compound  space group  theory  result  experiment
BaMnF4  Cmc21  r2SCAN+D3  lattice parameter along the a axis 4.245 Å; cell parameter along the b axis 14.967 Å; c 5.918 Å  a = 4.22 Å (on the paper's own axes)
CdTmCsTe3  No. 63  r2SCAN meta-GGA  lattice parameter along the a axis 4.489 Å; c 11.780 Å  a = 4.457, b = 16.824, c = 11.696 Å (293 K, diffraction, on the paper's own axes)
monoclinic samarium oxide  -  r2SCANh  lattice parameter along the a axis 14.211 Å; cell parameter along the b axis 3.608 Å; c 8.844 Å; lattice angle β 99.91 deg  a = 14.16, b = 3.621, c = 8.84 Å (powder X-ray diffraction, on the paper's own axes)
orthorhombic antimony selenide  -  r2SCAN meta-GGA  lattice parameter along the a axis 12.463 Å; cell parameter along the b axis 3.999 Å; c 11.769 Å  a = 11.775, b = 3.975, c = 11.626 Å (orthorhombic, 300 K, Pnma setting, powder XRD, on the paper's own axes)
tetragonal CsPb2Br5  I4/mcm  B3LYP  lattice parameter along the a axis 8.811 Å; c 16.473 Å  a = 8.48, c = 15.25 Å (body-centered tetragonal, 300 K)
tetragonal thallium monosulfide  No. 140  PBE0  lattice parameter along the a axis 7.934 Å; c 6.889 Å  a = 7.79, c = 6.8 Å (TlSe type (B37), tetragonal, X-ray diffraction)
hexaindium heptasulfide  No. 11  r2SCAN meta-GGA  lattice parameter along the a axis 9.168 Å; cell parameter along the b axis 3.906 Å; c 17.390 Å; lattice angle β 101.98 deg  a = 9.088 Å (on the paper's own axes)
MnP-type PdGe  Pnma  BEEF-vdW  lattice parameter along the a axis 5.939 Å; cell parameter along the b axis 3.555 Å; c 6.434 Å  a = 5.8, b = 3.5 Å (powder, X-ray diffraction, on the paper's own axes)